First-principles data

According to LDA, Li2AgBi [Fm-3m] has a heat of formation of -0.38 eV/atom.

At the HSE06@PBE level, β-Si3N4 [P63/m] (+1.6% uniaxial strain along [0001]) shows a theoretical band gap E$_{g}$ of 5.36 eV. When unstrained Si3N4 (c (cubic), Fd-3m) is measured, the band gap is 4.8 eV.

At the PW91 level, Ag$_{2}$Cu$_{3}$InSn$_{2}$ [Pm] (at 4.5 GPa) shows a DOS near E$_{F}$ (about ±0.2 eV) of 0.333 states/eV per atom.

At the GGA-PBE level, MgAgP [Pnma] (+3% biaxial strain in the (001) plane, other dimensions held) shows a lowest ω$_{opt}$(Γ) (< 0 if imaginary) of -32.44 cm^-1.

At the EAM (force field) level, B2 CuZr (-1.5% biaxial strain in the (111) plane) (remark: without LO-TO splitting) shows a highest-frequency Γ mode without LO–TO splitting of 194 cm^-1.

At the HSE06 level, diamond (C) shows a theoretical E$_{g}$^dir of 7.167 eV. In the lab, it shows a smallest direct gap of 7.3 eV (diamond, Γ25'v to Γ15c).

At the PET-OMat-S (machine-learned potential) level, Ru$_{2}$Al$_{9}$ [P2$_{1}$/c] (at 3 GPa) shows a volume per atom of 16.0 A^3/atom.

At the LDA level, ordered In$_{0.5}$Ga$_{0.5}$As [P3m1] shows a volume per atom of 24.7 A^3/atom.

According to GGA-PBEsol, ordered In$_{0.625}$Al$_{0.375}$N [P3m1] has a theoretical E$_{g}$^dir of 0.498 eV.

According to WC, hexagonal WSi$_{2}$ [P6$_{2}$22] has a volume per atom of 13.5 A^3/atom. Measurements on WSi2 (I4/mmm) find a volume of 13.48 Å³/atom (diffraction).

At the r²SCAN level, Hf$_{3}$N$_{4}$ [I$\bar{4}$3d] shows a B$_{0}$ of 149 GPa. When Hf3N4 (phase not stated) is measured, the bulk modulus is 227 GPa.

According to GGA-PBEsol, PbHfO$_{3}$ [P4mm] (on the lattice of PbTiO3) (remark: without LO-TO splitting) has a highest-frequency Γ mode without LO–TO splitting of 737 cm^-1.

At the r²SCAN level, pyrite IrO$_{2}$ shows a volume per atom of 9.7 A^3/atom. In the lab, IrO2 (P42/mnm) shows a volume of 10.68 Å³/atom (diffraction).

According to GGA-PBEsol, ordered W$_{0.5}$Mo$_{0.5}$O$_{3}$ [P4/mmm] (at 8 GPa) has a volume change of -3.119 %.

According to GGA-PBEsol, Mg$_{2}$CdZnO$_{4}$ [P4/mmm] (-1.5% biaxial strain in the (001) plane) (remark: doubtful: the gap is so narrow that the bands may be crossed or inverted) has a theoretical band gap E$_{g}$ of 0.12 eV.

According to HSE03, TiMo2NbO8 [C2/m] (remark: not the ground state) has a net magnetization of 0.39 μ_B/atom.

At the HSEsol level, ScGe$_{2}$SbSe$_{5}$ [P3m1] shows a theoretical E$_{g}$^dir of 0.910 eV.

At the PBE+D3 level, Al$_{4}$P$_{2}$AsSb [Pmm2] shows a directionally averaged hole effective mass (harmonic mean) of 0.366 m_e, an arithmetic mean of the Voigt and Reuss shear moduli of 41.18 GPa and a Young's modulus (Voigt–Reuss–Hill average) of 103.5 GPa.

At the SevenNet-0 (machine-learned potential) level, BaCaTi2O6 [Imm2] (-2% uniaxial strain along [100]) shows a volume per atom of 12.7 A^3/atom.

According to WC, a sheet of GeBiSbTe4 (remark: doubtful) has an EA of 4.99 eV.

According to GGA-PBE, GaTiTaO$_{6}$ [P4$_{2}$nm] (at 5 GPa) has a volume change of -2.308 %.

At the HSE06@PBE level, ordered Ga$_{0.25}$Al$_{0.75}$As [Amm2] (-1.5% uniaxial strain along [100]) shows a theoretical band gap E$_{g}$ of 1.89 eV. In experiments on unstrained Ga0.25Al0.75As (alloy, F-43m), the band gap is 2.0 eV (300 K, indirect, Schottky barrier photoresponse).

At the GGA-PBEsol level, hexagonal NiSe [P63/mmc] (at 7.5 GPa) (remark: without LO-TO splitting) shows a highest-frequency Γ mode without LO–TO splitting of 263 cm^-1.

According to HSE06@PBE, Li$_{4}$PCl [R$\bar{3}$m] has a theoretical band gap E$_{g}$ of 1.49 eV.